DFT results

revTPSS predicts that HfCoC2 (P4/nmm) has a density of states within about 0.2 eV of the Fermi level of 0.444 states/eV per atom.
r²SCAN predicts that PbCd₂SnSe₄ (Fmmm, #69) has an energy relative to the Pmmm order of -24.65 meV/atom.
OFR2 gives Mn₂AlB₂ MAB phase (parallel spin alignment) a density of states within about 0.4 eV of the Fermi level of 0.508 states/eV per atom, a spin polarisation near the Fermi level of 18.35 % and a largest spin moment on one atom of 0.371 μB. In the lab, Mn2AlB2 (Cmmm) shows an ordered moment of 0.71 μB (for Mn, at 1.6 K, by neutron diffraction).
rev-vdW-DF2 gives Ac2SiBr2 (P-3m1) a lowest optical phonon at the zone centre (negative if imaginary) of 56.76 cm⁻¹.
OFR2 gives Ba₂Al₃GaO₈ (P3, #143) a calculated band gap of 3.76 eV.
vdW-DF predicts that VSn2PtS8 (P-3m1) (no spin) has a calculated band gap of 0.00 eV.
MS0 gives Kr (R-3m) (at 8 GPa) (remark: doubtful: it includes the strain energy of another functional's geometry) an enthalpy relative to the fcc structure of -0.12 meV/atom.
rMS-RPBEl gives CoPdHf₃Si₄ (Cm, #8) (remark: doubtful: it includes the strain energy of another functional's geometry) a formation energy of -0.71 eV per atom.
r²SCAN predicts that CaNi2Pd2Al6 (Amm2) (on the lattice of CaNi2Pd2Ga6) has a mean distance to the nearest neighbour of 2.538 Å and a mean distance from the Al site to its first shell of neighbours of 2.755 Å.
PET-OMat-S+D3(BJ) (machine-learned potential) predicts that α-TeVO₄ ((100) plane strained biaxially by +1.5%) has a volume of 13.0 Å³ per atom. Experiment gives unstrained TeVO4 (P21/c) a volume of 13.41 Å³/atom (diffraction).
HSE predicts that CaAuAs (P6̄m2, #187) (uniaxial strain ∥ [11̄00]: +2.4%) has a calculated band gap of 0.00 eV.
optB88-vdW predicts that PdSi (C2/m, #12) has a density of states within about 0.2 eV of the Fermi level of 0.279 states/eV per atom.
vdW-DF3-opt1 predicts that Cs3NaPd2H4 (Amm2) (remark: doubtful) has a hole mass (harmonic mean over directions) of 1.603 m_e.
GGA-PBEsol gives Hf₂OsSi₂ (C2/m, #12) a density of states within about 0.2 eV of the Fermi level of 0.385 states/eV per atom.
DFT-LDA gives CrAg₅ (Cmmm, #65) (↑↑↓) a density of states within about 0.4 eV of the Fermi level of 0.398 states/eV per atom, a spin polarisation near the Fermi level of 4.62 %, a largest spin moment on one atom of 3.672 μB and an energy relative to the parallel start of -0.211 meV per Cr atom.
GGA-PBEsol predicts that Cu₇Sn₃ (C2/m, #12) has a mean distance from the Cu site to its 12 nearest neighbours of 2.740 Å.